Computed values

- lead(II) oxide (PbO), two-dimensional structure, +1% equibiaxial in-plane strain: PBE E_strain 1.150 meV atom⁻¹, average in-plane stress (tensile positive) 0.512 N/m
- SbSI (space group Pnma), +2.25% uniaxial strain along [001]: PBE+D3(BJ) volume per atom 29.2 Å³/atom; vs experimental value: unstrained SbSI (Pnma): volume = 29.73 Å³/atom (diffraction)